Calculated properties

AuSbS (Pnma) | r2SCAN+rVV10 | volume 25.8 Å³ per atom
orthorhombic silver(I) chromate | r²SCAN | volume 13.7 Å³ per atom; vs experiment: volume = 13.99 Å³/atom (diffraction)
zirconium oxide (#162), NM calculation | r2SCAN+U+rVV10 | volume 12.6 Å³ per atom; vs experiment: ZrO2 (P21/c): volume = 11.70 Å³/atom (diffraction)
C$_4$Zr$_5$ (#2) | r²SCAN | volume 14.6 Å³ per atom
CdO$_{16}$Se$_{16}$Zn$_{31}$ (#5) | r2SCANh | volume 16.5 Å³ per atom
PdTi$_4$Zn (#123) | r²SCAN | volume 16.0 Å³ per atom
Cl$_3$GdI$_3$Na$_3$ (#146) | r2SCAN+rVV10 | volume 31.4 Å³ per atom
AgAlHg$_2$Se$_4$ (#121) | r2SCAN+rVV10 | volume 26.6 Å³ per atom
Co4Ga3Ge (P4/mmm) | r²SCAN | volume 11.7 Å³ per atom
As$_3$GeRh$_4$ (#6) | r²SCAN | volume 15.4 Å³ per atom
SnW17Se36 (P-6m2) | r2SCAN+rVV10 | volume 21.0 Å³ per atom
Al$_{28}$CaO$_{42}$ (#148), NM calculation | r²SCAN | volume 8.8 Å³ per atom